Simulation summary

RbFe2Br2F5 in I4/mmm, tetragonal / r2SCAN+rVV10 / E_f: -2.21 eV/atom
Ba3Er2O6 in R-3c / the Hubbard-I limit (on PBEsol, with multiplets scaled to measurement) / valence of the f ion in the Hubbard-I limit: 3 / valence-band-to-f charge-transfer energy in the Hubbard-I approximation: 5.9 eV
MgCuZn in P63/mmc / r2SCAN / volume: 15.0 Å3/atom
YScF6 in Imma, orthorhombic / PBE / magnetic moment: 0.00 μB per atom